Simulation summary

formula  space group  system  theory  remark  result  experiment
Al₄P₃As  Amm2  -  PBEsol  -  calculated largest eigenvalue gap in the neighborhood of the Fermi level 1.237 eV; calculated energy gap between occupied and unoccupied states 1.237 eV  -
Ba2TiSnO6  Fm-3m  -  HSE06  -  calculated largest eigenvalue gap in the neighborhood of the Fermi level 4.484 eV; calculated energy gap between occupied and unoccupied states 4.484 eV  -
MgCu₂SiTe₄  I4̄2m  -  r2SCAN  -  calculated largest eigenvalue gap in the neighborhood of the Fermi level 1.017 eV; calculated energy gap between occupied and unoccupied states 1.017 eV  -
double perovskite Sr₂AlNbO₆  -  As replacing Al (As_{Al}), 1 of 4 replaced  HSE06  -  calculated largest eigenvalue gap in the neighborhood of the Fermi level 2.255 eV; calculated energy gap between occupied and unoccupied states 2.255 eV  -
Rb₂HgC₄N₄  I4₁/amd  neutral O interstitial (Oᵢ), supercell of 44 atoms  DD-r2SCANH  doubtful  calculated largest eigenvalue gap in the neighborhood of the Fermi level 7.628 eV  -
B20 RuGe  P2₁3  -  LAK  -  calculated largest eigenvalue gap in the neighborhood of the Fermi level 0.261 eV; calculated energy gap between occupied and unoccupied states 0.261 eV  band gap = 0.15 eV (B20 cubic, ceramic, electrical resistivity)
Zr2TiS6  P-3m1  neutral S vacancy (site 1 of 3), 36-atom cell  HSE06+D3(BJ)  doubtful  calculated largest eigenvalue gap in the neighborhood of the Fermi level 0.670 eV  -
Zn3SSe2  P31m  Fe substituting for Zn (next to 4 Se), 1 in 18  HSE06  doubtful  calculated largest eigenvalue gap in the neighborhood of the Fermi level 2.433 eV  -